Calculations on Cu2PdWSe4 (copper palladium tungsten selenide) [P-42m] with HSE06 hybrid DFT yield a computed min. direct gap of 1.78 eV.
With r2SCAN+rVV10, we obtain for MoO3H [P1] a computed min. direct gap of 0.79 eV.
With HSE06 hybrid DFT, we obtain for sulvanite-type TaCu3S4 [P-43m] a computed min. direct gap of 3.44 eV and a computed electronic band gap Eg with SOC included of 2.89 eV. Experiment gives it a band gap of 2.75 eV (sulvanite).
Calculations on Rb2Pt intermetallic [P63/mmc] with r2SCAN+rVV10 yield a computed min. direct gap of 1.82 eV.
Calculations on Cs2Al2O5 [C2/m] with HSE06 hybrid DFT yield a computed min. direct gap of 5.45 eV.
Calculations on CsKPdSe2 (cesium potassium palladium selenide) [Pmmn] with HSE06 hybrid DFT yield a computed min. direct gap of 2.46 eV.
Calculations on beta-V2O5 with HSE06 hybrid DFT yield a computed min. direct gap of 3.22 eV. Measurements on V2O5 (Pmmn) find a smallest direct gap of 2.3 eV (powder, diffuse reflectance).
With HSE06 hybrid DFT, we obtain for Cs2Se (cesium selenide) [Pnma] a computed min. direct gap of 2.92 eV.
With r2SCAN+rVV10, we obtain for ZrHg3Te2Br6 [R-3m] (without spin polarization) a computed min. direct gap of 2.61 eV.
With HSE06 hybrid DFT, we obtain for Pb2Th5O12 [I4/mmm] a computed min. direct gap of 3.86 eV.
With r2SCAN meta-GGA, we obtain for ordered NaTa0.5Nb0.5S2 [P-6m2] a computed min. direct gap of 1.31 eV.
Calculations on ordered PbI0.5BrCl0.5 [Pmn21] with HSE06 hybrid DFT yield a computed min. direct gap of 3.71 eV.
With HSE06 hybrid DFT, we obtain for KIO3 [I-42m] a computed min. direct gap of 4.18 eV. As measured, KIO3 (P1) has an optical gap of 4.02 eV (single crystal, 298 K, optical absorption edge).
Calculations on Rb2Ga12Se13 (rubidium gallium selenide) [P-6] with HSE06 hybrid DFT yield a computed min. direct gap of 2.63 eV.
With HSE06 hybrid DFT, we obtain for RbY2CuS4 (rubidium yttrium copper sulfide) [Cmcm] a computed min. direct gap of 2.19 eV and a calculated density of 4.02 g/cc.
Calculations on α-Ga2O3 [R-3c] with HSE06 hybrid DFT yield a computed min. direct gap of 4.87 eV. In the lab, Ga2O3 (R-3c) shows a smallest direct gap of 5.3 eV (α (corundum)).
Calculations on CdK2SiTe4 [I-42m] with HSE06 hybrid DFT yield a computed min. direct gap of 1.80 eV.
Calculations on LiNa2SbSe3 [Pna21] with HSE06 hybrid DFT yield a computed min. direct gap of 2.91 eV.
Calculations on ordered RbK0.5Na0.5O [Ibam] with r2SCAN+rVV10 yield a computed min. direct gap of 2.49 eV.
Calculations on CaZnSe4C4N4 [I-4] with HSE06 hybrid DFT yield a computed min. direct gap of 4.33 eV.
With HSE06 hybrid DFT, we obtain for RhOCl [Pmmn] a computed min. direct gap of 1.83 eV.
Calculations on RbK2Tl2Cl5 (rubidium potassium thallium chloride) [Immm] with HSE06 hybrid DFT yield a computed min. direct gap of 4.30 eV.
With r2SCAN meta-GGA, we obtain for In3PO4 [P1] a computed min. direct gap of 1.12 eV.
With HSE06 hybrid DFT, we obtain for ZnHgAsO4 [P-1] a computed min. direct gap of 3.59 eV.